compound & space group & case & theory & remark & result & lab value \\
\hline
GeLiPdY & F$\bar{4}$3m, no. 216 & - & r2SCAN & - & conduction-band effective mass 0.37 m0 & - \\
BaKO$_{6}$Ti$_{2}$ & Pmm2, no. 25 & - & PBEsol & - & ρ(300 K) 56.6 μΩ cm & - \\
LiZn$_{3}$Zr$_{4}$ & P4/mmm, no. 123 & - & PBEsol & - & softest optical mode frequency at q = 0 (negative if unstable) 69.62 cm^-1; e-ph resistivity at 300 K (I ∥ ab) 63.13 μΩ cm; phonon-induced electrical resistivity in the c direction at 300 K 83.45 μΩ cm; λ 0.531; mean free path of electrons at 300 K 3.121 nm & - \\
Cl$_{6}$Fr$_{2}$InTl$_{3}$ & Amm2, no. 38 & - & HSE06 & - & calculated bandgap 3.41 eV & - \\
CdCsCuTe$_{2}$ & Cmme, no. 67 & - & LDA & doubtful: it includes the strain energy of another functional's geometry & heat of formation -0.44 eV per atom & - \\
InAl5N6 & P31m & on the lattice of GaAl5N6 & DD-RSH-CAM & - & calculated minimum direct band gap 5.461 eV & - \\
CaLi & Pm$\bar{3}$m, no. 221 & - & LDA & - & electronic density of states near the Fermi level (within about 0.2 eV) 0.958 states/eV per atom; average v$_{F}$ 5.032 10⁵ m/s & - \\
KLiNb$_{2}$O$_{6}$ & R3, no. 146 & - & HSE06 & doubtful & maximum zone-centre vibrational frequency of the computational cell 948.9 cm^-1 & - \\
NiPdSnTi & F$\bar{4}$3m, no. 216 & - & r2SCAN & - & electronic density of states near the Fermi level (within about 0.2 eV) 0.605 states/eV per atom; average v$_{F}$ 3.526 10⁵ m/s; orientationally averaged unscreened plasma frequency 3.708 eV; direction-averaged ρλ 13.76 10⁻¹⁶ Ω m² & - \\
BCuHg$_{2}$S$_{4}$ & I$\bar{4}$, no. 82 & uniaxial strain ε = +1.5% along [100] & HSE06 & - & calculated bandgap 1.25 eV & - \\
Pb$_{4}$STe$_{3}$ & C2/m, no. 12 & uniaxial strain ε = -0.75% along [010] & r2SCAN & without LO-TO splitting & highest optical phonon frequency at Γ 156 cm^-1 & - \\
wurtzite zinc telluride & - & +1.5% uniaxial deformation along [11$\bar{2}$0], cell otherwise fixed & r2SCAN & - & calculated minimum direct band gap 1.747 eV & ZnTe (P63mc): band gap 2.3 eV (nanostructure, micro-photoluminescence of single nanowires at room temperature) \\